{"formula": "Ba2TaIrSe6", "sg": "P-3m1", "xc": "r2SCAN", "calculated VBM–CBM gap [eV]": 0.8}
{"formula": "CeRhZn", "sg": "Pnma", "case": "non-spin-polarized", "xc": "r2SCAN", "calculated VBM–CBM gap [eV]": 0.0}
{"formula": "KCaI3", "sg": "Cmcm", "xc": "HSE06", "calculated VBM–CBM gap [eV]": 4.6}
{"formula": "NaOH", "sg": "Pna2_1", "xc": "PBE", "calculated VBM–CBM gap [eV]": 3.4}
{"formula": "RbMn2I5", "sg": "C2", "xc": "r2SCAN", "calculated VBM–CBM gap [eV]": 2.9}
{"formula": "BaZrO3", "sg": "P6_3/mmc", "xc": "r2SCAN", "calculated VBM–CBM gap [eV]": 3.4, "observed": "BaZrO3 (cubic perovskite, Pm-3m): band gap = 5.33 eV"}
{"formula": "PdSeCl", "sg": "P-1", "xc": "r²SCAN+rVV10", "calculated VBM–CBM gap [eV]": 0.4}
{"formula": "chalcopyrite CuGaTe2", "xc": "PBE", "calculated VBM–CBM gap [eV]": 0.2, "observed": "band gap = 1.23 eV (chalcopyrite)"}
{"formula": "AgTaKr2Cl6", "sg": "Fm-3m", "xc": "HSE06", "calculated VBM–CBM gap [eV]": 3.9}
{"formula": "Th2GeO6", "sg": "Ccce", "xc": "PBEsol", "calculated VBM–CBM gap [eV]": 4.2}
{"formula": "LiBa2AgP2", "sg": "P-6m2", "xc": "HSE06", "calculated VBM–CBM gap [eV]": 1.1}
{"formula": "Cu3I4", "sg": "P-43m", "xc": "r²SCAN+D3", "calculated VBM–CBM gap [eV]": 0.0}
{"formula": "FeBe2P2", "sg": "P-3m1", "xc": "PBE", "calculated VBM–CBM gap [eV]": 0.0}
{"formula": "GdYSc4Al4", "sg": "P-42_1m", "xc": "r2SCAN", "calculated VBM–CBM gap [eV]": 0.0}
{"formula": "Si2N2H3Cl13", "sg": "P1", "xc": "PBE+D3", "calculated VBM–CBM gap [eV]": 2.3}
{"formula": "Ag2SiSe3", "sg": "Cc", "xc": "HSEsol", "calculated VBM–CBM gap [eV]": 2.0}
{"formula": "CsBaAuC4", "sg": "I4mm", "xc": "HSE06", "calculated VBM–CBM gap [eV]": 3.2}
{"formula": "ellisite (Tl3AsS3)", "xc": "HSE06", "calculated VBM–CBM gap [eV]": 1.5}
{"formula": "KCuWS4", "sg": "I-4", "xc": "HSEsol", "calculated VBM–CBM gap [eV]": 2.3}
{"formula": "TlAuTe2", "sg": "P4/mbm", "xc": "HSE06", "calculated VBM–CBM gap [eV]": 0.0}
{"formula": "1T-ZrS2", "sg": "P-3m1", "xc": "HSE06", "calculated VBM–CBM gap [eV]": 1.8, "observed": "band gap = 1.68 eV (n-type)"}
{"formula": "spinel CoCr2O4", "xc": "PBE", "calculated VBM–CBM gap [eV]": 0.7, "observed": "band gap = 2.5 eV (single crystal, 10 K, optical conductivity onset from reflectivity)"}
{"formula": "CoFe2S6", "sg": "Pnnm", "xc": "r²SCAN+rVV10", "calculated VBM–CBM gap [eV]": 0.0}
{"formula": "Bi2MoO6", "sg": "Fmm2", "xc": "r2SCAN", "calculated VBM–CBM gap [eV]": 2.7, "observed": "Bi2MoO6 (γ, Pca21): optical gap = 2.7 eV"}